CsKSb3 (Fmmm), neutral potassium vacancy (V_K), 30-atom simulation cell by DFT-r2SCAN → mean outward shift of the defect site's first shell of neighbours 0.036 Å, largest shift of a host atom 0.111 Å
Ta4CN (C2/m), (010) surface, t_film = 6.2 Å by HISS → work function 3.49 eV
Sr2Ag2PBi (P3m1), (11-20) surface, 9.3 Å film by HISS → electron affinity 2.91 eV
Ta5Al3 (Fmmm), neutral Al vacancy (9-fold site), 32-atom cell by DFT-r2SCAN → mean outward shift of the defect site's first shell of neighbours -0.028 Å, largest shift of a host atom 0.145 Å
Cr4AuGaC2 (P-6m2), substitutional selenium on the carbon site (Se_C), 1/8 substitution by HSEsol → net spin moment of the cell 34.96 μB, largest spin moment on one atom 2.957 μB
SrYCuSe3 (P21/m) by DFT-PBEsol → mean electron mass 0.45 m_e
CaNbIr2Zn (F222) by PBEsol+SOC → volume 18.7 Å³/atom
Ta3TiVC5 (I4mm) by r2SCAN+SOC → density of states within about 0.2 eV of the Fermi level 0.389 states/eV per atom
Lu2Si2O7 (C2/m) by optB88-vdW → calculated widest gap near the Fermi level 4.733 eV, calculated gap between filled and empty levels 4.733 eV; vs experiment: optical gap = 7.15 eV (10 K, exciton peak in synchrotron VUV luminescence excitation)
MgLa2YO (P4/mmm), neutral magnesium on the lanthanum site (Mg_La), 30-atom simulation cell by DFT-r2SCAN → mean outward shift of the defect site's first shell of neighbours -0.070 Å, largest shift of a host atom 0.099 Å
RhPt5 (P4/mmm) by DFT-PBEsol → volume 14.8 Å³/atom
ordered Ga0.4Al0.5In0.1P0.4Sb0.6 (Cm) by DFT-r2SCAN → mean distance from Al to its 4 nearest neighbours 2.555 Å, mean distance from In to its 4 nearest neighbours 2.734 Å
TaNb6Mo2 (C2/m) by MS1 → density of states within about 0.2 eV of the Fermi level 1.057 states/eV per atom
BaSrPt (P3m1), (11-20) surface, t_film = 6.6 Å by DFT-PBEsol → surface energy 0.60 J/m2
Cs4Fe2O5 (C2/c), substitutional zinc on the iron site (Zn_Fe), 1/8 substitution by DFT-r2SCAN (remark: not the ground state) → net spin moment of the cell 34 μB, largest spin moment on one atom 3.730 μB
FrCu3S2 (P-3m1), neutral Li interstitial, 36-atom cell by DFT-HSE06 → calculated widest gap near the Fermi level 2.521 eV, calculated gap between filled and empty levels 0.000 eV, net spin moment of the cell 0.999 μB, largest spin moment on one atom 0.011 μB
ordered Sn0.5Ge0.5Te (Pmc2_1), sheet, 1-layer by rVV10 → energy of formation -0.02 eV/atom
WPO4F (C2/c), neutral oxygen vacancy (V_O) (site 1 of 2), 28-atom simulation cell by DFT-PBEsol → density of states within about 0.4 eV of the Fermi level 0.550 states/eV per atom
Li2Cu2TiS4 (I-42m), (001) surface, t_film = 22.5 Å by HISS → calculated band gap 3.09 eV
ordered Pt2ZnSi0.5Ge0.5 (Pm) by DFT-PBEsol → density of states within about 0.4 eV of the Fermi level 0.341 states/eV per atom, energy of mixing from Pt2ZnSi and Pt2ZnGe in the P21/m structure 7.958 meV/atom
CsCaN3O6 (R3), substitutional potassium on the cesium site (K_Cs), 1/4 substitution by DFT-HSE06 → calculated widest gap near the Fermi level 4.711 eV, calculated gap between filled and empty levels 4.711 eV
CaSc4Zn5 (P4/mmm), (110) surface, t_film = 4.7 Å by DFT-PBEsol → density of states within about 0.2 eV of the Fermi level 1.353 states/eV per atom
LaIr2PdAl4 (R-3m), (10-10) surface, t_film = 3.7 Å by BLYP (remark: doubtful: it includes the strain energy of another functional's geometry) → surface energy 1.11 J/m2
CuAlSeTe (Cc) by WC → mean electron mass 0.12 m_e
Zr3Pt2PdZn3 (P-62m) by DFT-r2SCAN → energy of formation -0.83 eV/atom
NiAlS2 (I-42d), (110) surface, 7.3 Å film by mBEEF → ionization energy 5.96 eV
Sn3Ge12Si (P3m1), neutral Sn vacancy (site 3 of 3), 48-atom cell by DFT-r2SCAN → mean outward shift of the defect site's first shell of neighbours -0.535 Å, largest shift of a host atom 0.587 Å
Y2CuAl3 (P63/mmc), (10-10) surface, 9.5 Å film by DFT-HSE06 (remark: doubtful: it includes the strain energy of another functional's geometry) → surface energy 1.32 J/m2
NbW2Mo8 (C2/m) by DFT-PBEsol → volume 15.6 Å³/atom
HgHfTiAg (Cmm2) by MACE-MPA-0 (machine-learned potential) → bulk modulus 90 GPa
MgZrAg (P4/nmm) by EAM (force field) (remark: doubtful: it relaxed to a cell whose proportions differ from the given one's by over 8%) → lowest optical phonon at the zone centre (negative if imaginary) 81.22 cm⁻¹
Bi2Ge2O7 (C2/m), (110) surface, t_film = 11.3 Å by DFT-r2SCAN → electron affinity 3.58 eV